Simulation summary

Task: estimate the r²SCAN result for SnHf3N2(10-14) surface in #194.
Answer: surface energy γ 1.55 J/m^2

Q: What does r²SCAN give for NiSc(211) surface in #62 (nonmagnetic calculation)?
A: The work function φ is 3.46 eV.

Task: estimate the r²SCAN result for AcY2S4(130) surface in #63.
Answer: surface energy γ 0.67 J/m^2

When Pb2O3 (P21/c) is measured, the volume is 15.28 Å³/atom (diffraction).
Task: estimate the r²SCAN+rVV10 result for Pb2O3 in R3c.
Answer: volume 15.1 A^3/atom

Q: What does HSE06 give for V4Ga6Ca5O24 in #98?
A: The computed E_gap is 4.59 eV.

Task: estimate the HSE06 result for MoW3Sn4Ti6O32 in #1.
Answer: computed E_gap 3.52 eV

Task: estimate the HSE06 result for GaCa3LiAs2S2 in #10.
Answer: computed lowest direct bandgap 1.39 eV and computed band gap with SOC 1.26 eV

Q: What does the study of a defect (r²SCAN, against HSE06's band edges) give for zinc at the gallium position in 3R-silver gallate?
A: The defect formation enthalpy at mid-gap E_F under the growth conditions most favourable to the defect is 1.15 eV.

Task: estimate the r²SCAN result for CoFe2 in #164.
Answer: net magnetization 2.45 μ_B/atom

Task: estimate the an optimally tuned hybrid with spin-orbit coupling result for Al8BeZn3O16 in #115.
Answer: computed E_gap 8.06 eV

Task: estimate the r²SCAN result for Y2CuScO6 in P-1.
Answer: computed E_gap 1.06 eV

Task: estimate the r²SCAN result for Ir2SnO6 in #51 (remark: the magnetic order is undecided).
Answer: largest site-resolved magnetic moment 0.14 Bohr magnetons, magnetisation μ_0M 0.00 T, magnitude of the spin polarisation P at the Fermi energy 0.00 % and energy gain of the FM state over the most stable alternative spin configuration -2 meV per magnetic atom

Q: What does HSE06 give for SrCaS2O8 in #59?
A: The computed E_gap is 7.80 eV.

Q: What does r²SCAN give for Al5Ir5Os5Ti2ZrHf2 in #99?
A: The modulus of elasticity in shear is 117 GPa and the Young's modulus (Y) is 302 GPa.

Task: estimate the r²SCAN result for Y2Mg11Si in P4/nmm.
Answer: modulus of elasticity in shear 22 GPa and Young's modulus (Y) 57 GPa

Task: estimate the r²SCAN result for Hf3O in #167.
Answer: enthalpy of formation -1.46 eV/atom